First-principles data

When Pb3HfZr2O9 (Cmmm) is calculated with DFT-PBE, the crystallographic density Dx is 8.547 g/cm3, the mean distance to the closest neighbouring atom is 2.210 Å, the lattice parameter along the a axis is 5.904 Å, the length of lattice vector b is 17.80 Å, the c-axis lattice parameter is 4.164 Å and the mean Zr-site bond distance (CN = 6) is 2.094 Å.
When Cd6TeS2Se3 (Cm) is calculated with DFT-PBE, the crystallographic density Dx is 5.489 g/cm3, the mean distance to the closest neighbouring atom is 2.646 Å, the lattice parameter along the a axis is 20.38 Å, the length of lattice vector b is 4.064 Å, the c-axis lattice parameter is 8.245 Å and the lattice angle β of the conventional cell is 102.2 °.
When InGa2AlO6 (R3) (50% unlike-species pairs, R3 ordering) is calculated with DFT-PBE, the crystallographic density Dx is 6.007 g/cm3, the mean distance to the closest neighbouring atom is 1.950 Å, the lattice parameter along the a axis is 5.135 Å and the c-axis lattice parameter is 27.40 Å.
We ran DFT-PBEsol on Au2PbPSb (Amm2) and found that its crystallographic density Dx is 9.938 g/cm3, its mean distance to the closest neighbouring atom is 2.486 Å, its lattice parameter along the a axis is 11.93 Å, its length of lattice vector b is 3.519 Å, its c-axis lattice parameter is 12.00 Å and its mean radius of the first coordination shell around the lead site is 3.166 Å.
When Pb2CdBr6 (P3m1) is calculated with rev-vdW-DF2, the crystallographic density Dx is 5.630 g/cm3, the mean distance to the closest neighbouring atom is 2.974 Å, the lattice parameter along the a axis is 4.241 Å, the c-axis lattice parameter is 19.06 Å and the mean Br-site bond distance (CN = 3) is 2.974 Å.
When Sr2NbSnO6 (P4/m) is calculated with DFT-PBE, the crystallographic density Dx is 5.590 g/cm3, the mean distance to the closest neighbouring atom is 2.142 Å, the lattice parameter along the a axis is 5.858 Å, the c-axis lattice parameter is 4.180 Å and the mean Nb-site bond distance (CN = 6) is 2.020 Å.
We ran DFT-PBEsol on Na2Li2AsBr (R3m) and found that its crystallographic density Dx is 2.354 g/cm3, its mean distance to the closest neighbouring atom is 2.689 Å, its lattice parameter along the a axis is 4.673 Å, its c-axis lattice parameter is 24.02 Å and its mean radius of the first coordination shell around the sodium site is 2.982 Å.
We ran rev-vdW-DF2 on GeSb2Se4 (R3m) and found that its crystallographic density Dx is 5.765 g/cm3, its mean distance to the closest neighbouring atom is 2.793 Å, its lattice parameter along the a axis is 4.021 Å, its c-axis lattice parameter is 39.00 Å and its shortest interatomic distance involving Ge is 2.658 Å.
When Nb3Ga (Pm-3m) is calculated with DFT-r2SCAN, the crystallographic density Dx is 8.440 g/cm3, the mean distance to the closest neighbouring atom is 2.894 Å, the lattice parameter along the a axis is 4.093 Å and the mean Ga-site bond distance (CN = 12) is 2.894 Å.
When B1 ZnTe is calculated with DFT-PBE, the crystallographic density Dx is 6.670 g/cm3, the mean distance to the closest neighbouring atom is 2.885 Å, the lattice parameter along the a axis is 5.771 Å and the shortest interatomic distance involving Zn is 2.885 Å. Experimentally, ZnTe (sphalerite type, F-43m) has a density of 5.641 g/cm³ (298 K, X-ray diffraction).
When Mg4V2O9 (P-3c1) is calculated with DFT-PBE, the crystallographic density Dx is 3.713 g/cm3, the mean distance to the closest neighbouring atom is 1.894 Å, the lattice parameter along the a axis is 5.080 Å, the c-axis lattice parameter is 13.73 Å and the mean V-site bond distance (CN = 6) is 1.911 Å.
When AuGa2 (Fm-3m) is calculated with DFT-PBEsol, the crystallographic density Dx is 9.848 g/cm3, the mean distance to the closest neighbouring atom is 2.641 Å, the lattice parameter along the a axis is 6.099 Å and the mean Ga-site bond distance (CN = 4) is 2.641 Å. Experimentally, it has a = 6.079 Å (polycrystal, X-ray diffraction).
When Mg5S4Se (Cm) is calculated with DFT-PBEsol, the crystallographic density Dx is 2.352 g/cm3, the mean distance to the closest neighbouring atom is 2.457 Å, the lattice parameter along the a axis is 13.38 Å, the length of lattice vector b is 4.035 Å, the c-axis lattice parameter is 9.884 Å and the lattice angle β of the conventional cell is 119.6 °.
When Au5Cu (R32) is calculated with DFT-PBE, the crystallographic density Dx is 16.94 g/cm3, the mean distance to the closest neighbouring atom is 2.866 Å, the lattice parameter along the a axis is 4.977 Å, the c-axis lattice parameter is 14.37 Å and the mean Cu-site bond distance (CN = 12) is 2.891 Å.
We ran DFT-PBEsol on Cs2AuSbCl6 (P4/mmm) and found that its crystallographic density Dx is 4.378 g/cm3, its mean distance to the closest neighbouring atom is 2.797 Å, its lattice parameter along the a axis is 5.223 Å, its c-axis lattice parameter is 11.08 Å and its mean Cl-site bond distance (CN = 2) is 2.665 Å.
When hcp Ni (P63/mmc) (spins alternating (11-20) planes) is calculated with DFT-PBE, the crystallographic density Dx is 8.971 g/cm3 and the mean distance to the closest neighbouring atom is 2.476 Å. In experiments on Ni (fcc, Fm-3m), the density is 8.9 g/cm³ (298 K).
We ran DFT (LDA) on RbNb2O6 (Fd-3m) and found that its crystallographic density Dx is 4.355 g/cm3, its mean distance to the closest neighbouring atom is 2.095 Å, its lattice parameter along the a axis is 10.39 Å and its mean Nb-site bond distance (CN = 6) is 1.954 Å.
When HfAlN (Pmn2_1) is calculated with DFT-PBEsol, the crystallographic density Dx is 9.365 g/cm3, the mean distance to the closest neighbouring atom is 2.074 Å, the lattice parameter along the a axis is 3.056 Å, the length of lattice vector b is 5.132 Å, the c-axis lattice parameter is 4.963 Å and the mean Al-site bond distance (CN = 3) is 1.976 Å.
When HfSSe (Cm) is calculated with rVV10, the crystallographic density Dx is 6.588 g/cm3, the mean distance to the closest neighbouring atom is 2.609 Å, the lattice parameter along the a axis is 12.12 Å, the length of lattice vector b is 7.460 Å, the c-axis lattice parameter is 6.459 Å and the lattice angle β of the conventional cell is 90.47 °.
We ran DFT (LDA) on Al3InN4 (Pm-3m) (under uniaxial strain of -2% in the [110] direction) and found that its crystallographic density Dx is 5.615 g/cm3, its mean distance to the closest neighbouring atom is 2.090 Å, its minimum distance from In to its nearest neighbors is 2.090 Å, its longest In–neighbour distance in the first coordination sphere is 2.130 Å and its mean transverse normal strain is 0.412 %.
When In3AlSb3As (Pmmm) is calculated with DFT-PBE, the crystallographic density Dx is 6.357 g/cm3, the mean distance to the closest neighbouring atom is 2.872 Å, the lattice parameter along the a axis is 4.052 Å, the length of lattice vector b is 5.885 Å, the c-axis lattice parameter is 8.891 Å and the mean Sb-site bond distance (CN = 6) is 3.031 Å.
We ran PBE+D3(BJ) on Sb2Sr2ZnFe2O8 (I4/mmm) and found that its crystallographic density Dx is 5.951 g/cm3, its mean distance to the closest neighbouring atom is 2.099 Å, its lattice parameter along the a axis is 3.661 Å, its c-axis lattice parameter is 30.13 Å and its mean Zn-site bond distance (CN = 8) is 2.322 Å.
When ZrNi4Zn (F-43m) (-0.8% biaxial strain in the (110) plane) is calculated with DFT-PBEsol, the crystallographic density Dx is 8.787 g/cm3, the mean distance to the closest neighbouring atom is 2.470 Å, the minimum distance from Ni to its nearest neighbors is 2.331 Å, the longest Ni–neighbour distance in the first coordination sphere is 2.395 Å and the ε⊥ (normal to the (110) plane) is 0.707 %.
When Al2NP (P-6m2) is calculated with PBE+D3(BJ), the crystallographic density Dx is 2.134 g/cm3, the mean distance to the closest neighbouring atom is 2.081 Å, the lattice parameter along the a axis is 3.604 Å, the c-axis lattice parameter is 6.843 Å and the mean Al-site bond distance (CN = 3) is 2.081 Å.
When In3GaP4 (P-43m) (biaxially strained by -3% in the (001) plane) is calculated with DFT-PBEsol, the crystallographic density Dx is 4.800 g/cm3, the mean distance to the closest neighbouring atom is 2.420 Å, the minimum distance from P to its nearest neighbors is 2.363 Å, the longest P–neighbour distance in the first coordination sphere is 2.516 Å and the ε⊥ (normal to the (001) plane) is 3.124 %.
We ran DFT-PBE on TaSi3C2Ge2 (Pm) and found that its crystallographic density Dx is 6.163 g/cm3, its mean distance to the closest neighbouring atom is 2.055 Å, its lattice parameter along the a axis is 5.126 Å, its length of lattice vector b is 2.994 Å, its c-axis lattice parameter is 7.627 Å and its lattice angle β of the conventional cell is 90.52 °.
We ran DFT-PBEsol on Ag2InScO4 (P-3m1) and found that its crystallographic density Dx is 6.469 g/cm3, its mean distance to the closest neighbouring atom is 2.075 Å, its lattice parameter along the a axis is 3.239 Å, its c-axis lattice parameter is 12.42 Å and its mean Ag-site bond distance (CN = 2) is 2.054 Å.
We ran DFT-r2SCAN on TlYS2 (R-3m) and found that its crystallographic density Dx is 5.660 g/cm3, its mean distance to the closest neighbouring atom is 2.877 Å, its lattice parameter along the a axis is 4.018 Å, its c-axis lattice parameter is 22.49 Å and its mean Y-site bond distance (CN = 6) is 2.756 Å. Experiment gives it a = 4.04, c = 22.47 Å (alpha-NaFeO2 type).
We ran DFT-PBEsol on Bi2PbZrO6 (Pmm2) and found that its crystallographic density Dx is 7.862 g/cm3, its mean distance to the closest neighbouring atom is 2.136 Å, its lattice parameter along the a axis is 3.727 Å, its length of lattice vector b is 7.824 Å, its c-axis lattice parameter is 5.885 Å and its mean Zr-site bond distance (CN = 5) is 2.041 Å.
We ran DFT-PBEsol on VMoS5 (I4mm) and found that its crystallographic density Dx is 2.467 g/cm3, its mean distance to the closest neighbouring atom is 2.190 Å, its lattice parameter along the a axis is 6.170 Å, its c-axis lattice parameter is 10.86 Å and its mean S-site bond distance (CN = 2) is 2.233 Å.
When In4GaN2As3 (R3m) is calculated with DFT-PBEsol, the crystallographic density Dx is 5.947 g/cm3, the mean distance to the closest neighbouring atom is 2.353 Å, the lattice parameter along the a axis is 3.911 Å, the c-axis lattice parameter is 49.43 Å and the mean N-site bond distance (CN = 4) is 2.273 Å.
When Li2GaAlO4 (C2/m) is calculated with DFT-PBEsol, the crystallographic density Dx is 4.282 g/cm3, the mean distance to the closest neighbouring atom is 1.976 Å, the lattice parameter along the a axis is 9.684 Å, the length of lattice vector b is 2.858 Å, the c-axis lattice parameter is 4.964 Å and the lattice angle β of the conventional cell is 99.73 °.